First-principles data

formula, space group, system, method, remark, result, measured
rock-salt indium phosphide, "Fm3̄m, cubic", "neutral indium antisite on the phosphorus site, 32-site supercell, μ_In at the In-rich limit", vdW-DF, doubtful: it includes the strain energy of another functional's geometry, formation energy 0.89 eV, -
tetragonal CrAu₄ intermetallic, "I4/m, tetragonal", "(110) surface, thickness t = 13.9 Å", r2SCAN, doubtful: it includes the strain energy of another functional's geometry, surface energy 1.16 J/m², -
tetragonal In₃As₂Sb(100), "I4̄m2, tetragonal", thickness t = 8.9 Å, PBE, -, electron affinity 3.97 eV, -
orthorhombic niobium tungsten molybdenum silicide (NbW₂MoSi₈), "Cmmm, orthorhombic", "(010) surface, thickness t = 7.9 Å", PBEsol, -, surface energy 2.52 J/m², -
cubic Ge₅SiN₈, "F4̄3m, cubic", "neutral vacant germanium site (4-fold site), 28-atom supercell, elemental reference states", PBE+D3(BJ), -, formation energy 8.53 eV, -
trigonal Rb₂SnF₆ (rubidium hexafluorostannate), "P3̄m1, trigonal", "(101̄0) surface, thickness t = 10.7 Å", r2SCAN, -, ionization potential 7.91 eV, -
zinc-blende boron phosphide, -, -, WC, -, volume 11.6 Å³ per atom, volume 11.77 Å³/atom (diffraction)
TiTaSiGe, Pmn21, -, PBE, -, density of states within about 0.2 eV of the Fermi level 0.626 states/eV per atom, -
InTe (indium monotelluride), -, 2D sheet, LDA, -, electron affinity 4.04 eV, -
tetragonal magnesium zinc selenide (MgZnSe₂), "P4/mmm, tetragonal", "(110) surface, thickness t = 13.6 Å", PBEsol, "doubtful: the k-mesh, or the interpolation on it, may be too coarse", work function 5.12 eV, -
monoclinic gallium aluminum arsenide (GaAlAs₂), "Cm, monoclinic", "(010) surface, thickness t = 10.1 Å", PBEsol, -, ionization potential 5.16 eV, -
hexagonal InS (indium monosulfide), "P6₃/mmc, hexagonal", "2D sheet, 2 monolayers", PBE+D3(BJ), -, electron affinity 4.70 eV, -
tungsten molybdenum sulfide (WMoS₄), -, 2D sheet, LDA, -, ionization potential 6.07 eV, -
monoclinic CaBrCl (calcium bromide chloride), "P2/m, monoclinic", -, PBEsol, "doubtful: the cells may differ in a second way, such as a distortion that only some of them made, so their differences needn't come from the stated change", mean electronic relative permittivity 3.064, -
monoclinic potassium tin lead iodide (K₈SnPbI₁₂), "P2/m, monoclinic", -, PBE, -, mean electron effective mass 0.80 electron masses, -
rhombohedral Al₃GaAs₃Sb, "R3m, rhombohedral", "neutral arsenic antisite on the aluminum site, cell size N_atoms = 32", HSE06@PBE, -, computed widest gap near the Fermi level 0.532 eV; computed gap between filled and empty levels 0.532 eV, -